{"compound": "Sc₄NS₃", "space_group": "#65", "method": "r2SCAN", "V/N [A^3/atom]": 16.1}
{"compound": "MnCoTe", "space_group": "F-43m", "system": "-3% uniaxial strain along [111]", "method": "PET-OMat-S (machine-learned potential)", "V/N [A^3/atom]": 16.7}
{"compound": "Ga₃In₃SSe₅", "space_group": "#8", "system": "+1.5% equibiaxial strain in (001)", "method": "rVV10", "V/N [A^3/atom]": 28.3}
{"compound": "tetragonal NbKO₃", "system": "uniaxial [001] strain of +2%", "method": "PBEsol", "V/N [A^3/atom]": 13.0, "experimental value": "unstrained NbKO3 (P4mm): volume 12.98 Å³/atom (diffraction)"}
{"compound": "ordered CuGaSe₁.₅S₀.₅", "space_group": "#5", "system": "at 1 GPa", "method": "r2SCAN", "V/N [A^3/atom]": 20.7}
{"compound": "Cu₂LuLaO₂Se₂", "space_group": "#99", "system": "-2% equibiaxial strain in (100)", "method": "MACE-MPA-0 (machine-learned potential)", "V/N [A^3/atom]": 17.0}
{"compound": "ordered Mg₀.₅Zn₀.₅SiSb₂", "space_group": "#82", "method": "N12", "V/N [A^3/atom]": 28.2}
{"compound": "ordered CdS₀.₂₅Se₀.₇₅", "space_group": "#115", "method": "SG4", "V/N [A^3/atom]": 27.4}
{"compound": "In4Al2P3As3", "space_group": "P3m1", "system": "at 4 GPa", "method": "PET-OMat-S (machine-learned potential)", "V/N [A^3/atom]": 24.4}
{"compound": "CuHg2GaTe3S", "space_group": "P1", "method": "LDA", "V/N [A^3/atom]": 27.5}
{"compound": "BiKRbCs", "space_group": "#216", "method": "r2SCAN+D3(BJ)", "V/N [A^3/atom]": 43.1}
{"compound": "ordered Mg₀.₂₅Cd₀.₇₅S₀.₂₅Te₀.₇₅", "space_group": "#38", "method": "PBEsol", "V/N [A^3/atom]": 31.3}
{"compound": "Ga4Al2BP7", "space_group": "R3m", "method": "r2SCAN", "V/N [A^3/atom]": 19.1}
{"compound": "InAlN2", "space_group": "R3m", "system": "-1.6% biaxial strain in the (10-10) plane", "method": "PET-OMat-S (machine-learned potential)", "V/N [A^3/atom]": 13.0}
{"compound": "ordered LaRuSi₀.₇₅Ge₀.₂₅", "space_group": "#107", "method": "PBEsol", "V/N [A^3/atom]": 20.9}
{"compound": "Ag₅Pt", "space_group": "#189", "method": "r2SCAN", "V/N [A^3/atom]": 16.9}
{"compound": "Mo₂WS₂Se₄", "space_group": "#8", "method": "r2SCAN+D3(BJ)", "V/N [A^3/atom]": 19.7}
{"compound": "Ga₆Ir₂CeLa", "space_group": "#38", "method": "HSE06", "V/N [A^3/atom]": 19.5}
{"compound": "Pt₄Mn", "space_group": "#87", "method": "PBEsol", "V/N [A^3/atom]": 14.7}
{"compound": "Al₂Ga₂N₃As", "space_group": "#25", "method": "SevenNet-l3i5 (machine-learned potential)", "remark": "doubtful: it relaxed to a cell whose proportions differ from the given one's by over 8%", "V/N [A^3/atom]": 13.5}
{"compound": "antiperovskite AlTi₃C", "method": "r2SCAN", "V/N [A^3/atom]": 14.5}
{"compound": "ferroelectric orthorhombic HfO₂", "method": "r2SCAN", "V/N [A^3/atom]": 11.0, "experimental value": "HfO2 (P21/c): volume 11.53 Å³/atom (diffraction)"}
{"compound": "Ti₅In", "space_group": "#187", "system": "at 10 GPa", "method": "HSE06", "V/N [A^3/atom]": 16.8}
{"compound": "ordered YAs₀.₂₅Sb₀.₇₅", "space_group": "#65", "method": "LDA", "V/N [A^3/atom]": 26.6}